Mg4TiSiO8 (F-43m) / MACE-MPA-0+D3(BJ) (machine-learned potential) / lowest optical phonon frequency at Γ (imaginary shown as negative): 180.4 cm⁻¹
TaVO5 (I4mm), on the lattice of TaNbO5 / r2SCAN / mean nearest-neighbour (NN) spacing: 1.868 Å / mean V-site bond distance (CN = 5): 1.859 Å
CdI2-type PtSe2, at a pressure of 1 GPa / vdW-DF-cx / atomic volume: 20.4 A^3/atom; vs measured: PtSe2 (P-3m1) at ambient pressure: volume 20.18 Å³/atom (diffraction)
WPb2 (P6222), at 1.5 GPa / r2SCAN / DOS within ~0.2 eV of E_F: 0.554 states/eV per atom
Ba3HfTi2O9 (Pmm2), uniaxial strain ∥ [010]: -1.6% / PBE / atomic volume: 13.7 A^3/atom
CoAg2NiAl4 (I4mm) / PBEsol / DOS within ~0.2 eV of E_F: 0.327 states/eV per atom
anatase-type ZrO2 (I4_1/amd) / MACE-MPA-0 (machine-learned potential) / atomic volume: 15.0 A^3/atom; vs measured: ZrO2 (P21/c): volume 11.72 Å³/atom (diffraction)
CoAgCu (Imm2) / SevenNet-0 (machine-learned potential) / ΔE_f: 0.32 eV per atom